DFT results

dimagnesium cobalt pentahydride in I4mm, tetragonal by HSE06 -> calculated electronic band gap 1.03 eV [measured: Mg2CoH5 (P4/nmm): band gap 2.0 eV (empty Mg p-states to valence band edge, X-ray absorption and emission)]
AuNa₃ in Cmme, orthorhombic by PBEsol -> calculated electronic band gap 0.00 eV
Al₂SrC₂ in P3̄m1, trigonal by HSE06 -> calculated electronic band gap 1.13 eV
zinc-blende ZnSe in F-43m by r2SCAN+rVV10 -> calculated electronic band gap 1.85 eV [measured: band gap 2.82 eV]
CaSrSeS₃ in C2, monoclinic by DD-r2SCANH with spin-orbit coupling -> calculated electronic band gap 2.35 eV
In₂Pb₂Te₃ in R3̄m, rhombohedral by HSE06 -> calculated electronic band gap 0.00 eV
lithium monophosphide in P3₂21, trigonal by HSE06 -> calculated electronic band gap 0.63 eV
K3Cu3Ta2S8 in C2/c by HSE06 -> calculated electronic band gap 3.20 eV
Au₂NaKH₆ in P4/nmm, tetragonal by HSE06 -> calculated electronic band gap 1.56 eV
Ba2CaTeO6 in Fm-3m by r2SCAN -> calculated electronic band gap 4.17 eV
Cs3Au3As2 in R-3m by HSE06 -> calculated electronic band gap 1.86 eV
HfNI in R-3m by HSE06+D3 -> calculated electronic band gap 1.72 eV
CaTlF₃ in Pnma, orthorhombic by r2SCAN -> calculated electronic band gap 4.69 eV
Lu2Si2O7 in C2/m by PBEsol -> calculated electronic band gap 4.65 eV [measured: optical gap 7.15 eV (10 K, exciton peak in synchrotron VUV luminescence excitation)]
La₃CaH₂ in R3m, rhombohedral by r2SCAN -> calculated electronic band gap 0.00 eV
Ba5Ca3Nb9O26F in Cm, no spin by r2SCAN -> calculated electronic band gap 0.00 eV
MgTl₂Br₂Cl₂ in I4/mmm, tetragonal by DD-r2SCANH with spin-orbit coupling -> calculated electronic band gap 5.04 eV
HF₄N in Cmc2₁, orthorhombic by HSE06 -> calculated electronic band gap 9.03 eV
tin(IV) oxide in I4/m, tetragonal by HSE06 -> calculated electronic band gap 3.67 eV [measured: SnO2 (P42/mnm): band gap 3.6 eV (n-type)]
Mg4Au3Bi in P4/mmm by r2SCAN -> calculated electronic band gap 0.00 eV
BeNaH₃ in Immm, orthorhombic by HSE06 -> calculated electronic band gap 4.54 eV
SbTeI in Pnma by HSE06+D3 -> calculated electronic band gap 1.39 eV [measured: SbTeI (phase not stated): optical gap 1.28 eV (in the basal plane, E perpendicular to c)]
tin(II) oxide in P2₁/c, monoclinic by HSE06 -> calculated electronic band gap 2.10 eV [measured: SnO (P4/nmm): band gap 0.7 eV]
K2BaW2O8 in R-3m by HSE06 -> calculated electronic band gap 6.46 eV